DFT results

Q: What does r2SCAN+rVV10 give for SiS2 (P2_1/c) (remark: without LO-TO splitting)?
A: The top zone-centre optical mode is 603 cm⁻¹.
In experiments on SiS2 (bulk chain structure of edge-sharing tetrahedra, Ibam), the highest zone-centre phonon is 630 cm⁻¹ (Raman).

Q: What does PBE give for ordered Ga0.75Al0.125In0.125P (Pm) (uniaxial strain ∥ [010]: -0.8%)?
A: The conduction-band effective mass is 0.12 m_e.